First-principles data

## antifluorite Mg2Ge (space group Fm-3m)
PET-OMAD-S (machine-learned potential) results
remark: without LO-TO splitting
highest optical phonon frequency at Γ: 249 cm⁻¹

## Li2CN2 (space group I4/mmm)
GW (G0W0@PBE) results
calculated bandgap: 5.91 eV

## ε-dititanium nitride
WC results
calculated bandgap: 0.00 eV

## antiperovskite Sc<sub>3</sub>AlC
DFT (PBEsol) results
remark: without LO-TO splitting
highest optical phonon frequency at Γ: 461 cm⁻¹

## L12 YIn<sub>3</sub>, +1% biaxial strain in the (001) plane
PET-OMat-S (machine-learned potential) results
strain energy: 0.938 meV/atom
average in-plane stress (σ<sub>xx</sub> + σ<sub>yy</sub>)/2 (tensile > 0): 0.583 GPa

## divanadium carbide (space group P-3m1)
DFT (PBEsol) results
remark: doubtful
directionally averaged bare plasma frequency: 2.398 eV
ħω_p,ab: 2.383 eV
c-axis Drude plasma frequency: 2.427 eV
direction-averaged ρλ: 24.85 10⁻¹⁶ Ω m²
in-plane ρ<sub>0</sub> × λ (⊥ c): 25.55 10⁻¹⁶ Ω m²
ρ<sub>0</sub> × λ (∥ c): 23.58 10⁻¹⁶ Ω m²

## ordered InP<sub>0.75</sub>Sb<sub>0.25</sub> (space group I-42m)
PET-OMAD-S (machine-learned potential) results
arithmetic mean of the Voigt and Reuss shear moduli: 27.73 GPa
Young's modulus (Voigt–Reuss–Hill average): 71.61 GPa
elastic stiffness constant C<sub>11</sub>: 81.08 GPa
elastic stiffness constant C<sub>12</sub>: 45.94 GPa
elastic stiffness constant C<sub>13</sub>: 44.63 GPa
elastic stiffness constant C<sub>33</sub>: 81.47 GPa

## KSnAs (space group P63mc)
DFT (PBEsol) results
lattice parameter a: 4.105 Å
c-axis lattice parameter: 12.73 Å
crystallographic density D<sub>x</sub>: 4.161 g/cc
average distance from each atom to its closest neighbor: 2.903 Å
lab value: a = 4.102, c = 12.816 Å (diffraction)

## hcp Hf (space group P63/mmc), at 4 GPa
r2SCAN meta-GGA results
cell volume per atom: 21.6 Å^3/atom
lab value: Hf (P63/mmc) at ambient pressure: volume 22.35 Å³/atom (diffraction)

## Zr2HfCN2 (space group I4/mmm)
r2SCAN meta-GGA results
cell volume per atom: 12.2 Å^3/atom

## YTiGa (space group P4/nmm)
PET-OMat-S (machine-learned potential) results
elastic stiffness constant C<sub>44</sub>: 35.79 GPa
Poisson's ratio from the Hill-averaged bulk and shear moduli: 0.296
v<sub>L</sub> (polycrystal): 4.649 km/s
polycrystalline transverse sound velocity: 2.502 km/s
elastic-constant Debye temperature T<sub>D</sub>: 297.9 K

## antifluorite Li2S (space group Fm-3m)
DFT (PBEsol) results
wavenumber of the lowest-lying optical phonon at the Brillouin zone centre (negative if imaginary): 338.0 cm⁻¹
lattice thermal conductivity (κ<sub>xx</sub> + κ<sub>yy</sub> + κ<sub>zz</sub>)/3 at room temperature: 13.43 W/m-K
isotropic average of the lattice thermal conductivity tensor at room temperature in the absence of isotopic disorder: 14.00 W/m-K

## rock-salt lead telluride (space group Fm-3m), at 2 GPa
DFT (PBEsol) results
bulk modulus: 54 GPa
lab value: PbTe (NaCl type, Fm-3m) at ambient pressure: bulk modulus 41.1 GPa (single crystal, 298 K, ultrasonic)

## calcium chloride (space group Fm-3m)
PET-OMAD-S (machine-learned potential) results
remark: without LO-TO splitting
highest optical phonon frequency at Γ: 192 cm⁻¹

## ScInAlN<sub>3</sub> (space group P3m1)
PBEsol on HSE06 bands + spin-orbit coupling results
μ<sub>h</sub> in the basal plane at room temperature: 44.70 cm²/(V s)
μ<sub>h</sub>,c (300 K): 156.5 cm²/(V s)
longitudinal hole mobility μ<sub>h</sub> (along the stress, T = 300 K): 156.5 cm²/(V s)
300 K mobility of holes averaged over directions perpendicular to the stress: 44.70 cm²/(V s)

## TiSiSe (space group P4/nmm)
DFT (PBEsol) results
crystallographic density D<sub>x</sub>: 5.453 g/cc
average distance from each atom to its closest neighbor: 2.571 Å
lattice parameter a: 3.469 Å
c-axis lattice parameter: 7.842 Å
average distance from the Ti site to its 9 nearest neighbors: 2.669 Å